| crystal | symmetry | case | experiment | theory | remark | result |
|---|---|---|---|---|---|---|
| [Co(C2H8N2)(H2O)4]3+ cation in aqueous media | - | octahedral, singlet, ligand bound by 2 amine N; ligand, in any protonation state: ethylenediamine | - | ωB97M-V/SMD//B3LYP-D4 with 12 explicit outer waters | - | net IAO charge on the outer-sphere waters 0.71 e |
| gaseous Ru(EtCp)2 | - | name: bis(ethylcyclopentadienyl)ruthenium | - | binary-encounter-Bethe (BEB) theory on Hartree-Fock orbitals with an ωB97M-V threshold | not checked against measurements; Hartree-Fock's electronic state may differ from DFT's | 8 eV total electron ionisation (EI) cross-section 0.293 Å²; 10 eV total electron ionisation (EI) cross-section 1.34 Å²; 12 eV total electron ionisation (EI) cross-section 3.26 Å²; 15 eV total electron ionisation (EI) cross-section 6.72 Å²; 20 eV total electron ionisation (EI) cross-section 14.4 Å²; 30 eV total electron ionisation (EI) cross-section 26.0 Å² |
| Ga + Zr system (two neutral atoms in free space) | - | lowest electronic state found, the interaction energy over the bare nuclei's repulsion | - | scalar-relativistic r2SCAN | not checked against measurements | screening function at an interatomic distance of 0.7 Å 0.0231; screening function at an interatomic distance of 0.8 Å 0.0156; screening function at an interatomic distance of 0.9 Å 0.0109 |
| gas-phase reaction Ga(tBu)3 + NH3 → Ga(tBu)2(NH2) + isobutane | - | - | - | r2SCAN-D4//PBE0-D3(BJ) | not checked against measurements; the barrier from the reactants' complex may be much higher | enthalpy of activation, ΔH‡, at T = 298 K for a single step, with separated reactants as the zero of enthalpy 45.6 kJ mol⁻¹ |
| Co at the (11-22)[1-100] symmetric tilt grain boundary in hcp Ru | - | most stable site, one solute atom per 0.95 nm² | - | DFT (r2SCAN) | - | closest Co-Ru separation at the solute atom 2.48 Å; Bader charge of the Co solute 0.20 e; atomic magnetic moment of the Co solute, Hirshfeld partitioning 1.65 Bohr magnetons; V_Voronoi of the Co solute 13.5 Å3 |
| C2 Lu1 Ni1 | Amm2, orthorhombic | - | a = 3.451, b = 4.479, c = 5.986 Å (single crystal, 298 K, single-crystal XRD, on the paper's own axes) | DFT (PBEsol) | the lattice has imaginary phonons at 295 K in one or more functionals | a 3.4145 Å; unit cell dimension b 4.4539 Å; length of lattice vector c 5.8803 Å |
| a 6-atom Ni cluster on bare α-Al2O3(0001) | - | lowest flat-lying form | - | r2SCAN+rVV10 | the flat form isn't level | shortest intracluster Ni–Ni distance 2.31 Å; shortest distance to a surface O atom 1.97 Å; overall charge state of the cluster from Bader charge analysis -0.11 e; Hirshfeld-partitioned net spin moment on the supported cluster 6.0 Bohr magnetons; cluster–support adhesion energy, E_adh (gas-phase cluster fixed in the adsorbed geometry as reference, positive for binding) 7.91 eV |
| near-interfacial V_O in an amorphous HfO2/In3GaZn2O8 bilayer, both layers amorphous | - | 1.1 Å into the amorphous HfO2 from interface 1, at a site bonded to 2 Hf + 1 Zn | - | hybrid DFT (HSE06) | one site in one model; shallow levels aren't counted; a lower structure may be missing | charge state stable throughout the band gap of amorphous In3GaZn2O8 2 e |
| gas-phase reaction Si(OMe)3(StBu) → Si(OMe)3(SH) + Me2C=CH2 | - | - | - | ωB97M-V//PBE0-D3(BJ) | not checked against measurements | one-step enthalpic barrier at 298 K 206.2 kJ mol⁻¹; Δ‡G (one step, 298 K, 1 bar) 202 kJ mol⁻¹; Δ‡G (one step, 500 K, 1 bar) 199 kJ mol⁻¹; Δ‡G (one step, 700 K, 1 bar) 197 kJ mol⁻¹ |
| metallic rhodium | Fm-3m, cubic | C interstitial at the (111) CTB | - | DFT (r2SCAN) | not checked against measurements | defect–fault interaction energy at the energetically preferred fault site, negative if attractive 0.151 eV; segregation energy at the lowest-energy site near the fault (negative = bound) 0.024 eV |
| the reaction CHCC* → CH* + C2* on Mo(321) | - | - | - | non-spin-polarized r2SCAN+rVV10//rev-vdW-DF2 in VASP | the same calculation in rev-vdW-DF2 missed its lab check; these minima needn't be the lowest | intrinsic forward barrier from the minimum immediately before the transition state 0.236 eV; reverse activation energy relative to the adjacent product-side local minimum 0.803 eV |
| 4H-carborundum | P63mc, hexagonal | substitutional gallium impurity at the silicon site (Ga_{Si}), on the hexagonal site of Si, net spin 1 μB at charge 0 and 0 μB at charge -1 | - | HISS | such values missed their lab check | Franck–Condon relaxation energy in charge state 0 after a vertical transition from charge state -1 0.31 eV; Huang–Rhys factor for lattice relaxation after the charge-state change -1 → 0, evaluated in charge state 0 6.0; ħω_eff, charge state q = 0, along the 0/-1 configuration coordinate 42 meV; Franck–Condon relaxation energy in charge state -1 after a vertical transition from charge state 0 0.55 eV; Huang–Rhys factor for lattice relaxation after the charge-state change 0 → -1, evaluated in charge state -1 9.0; ħω_eff, charge state q = -1, along the 0/-1 configuration coordinate 56 meV |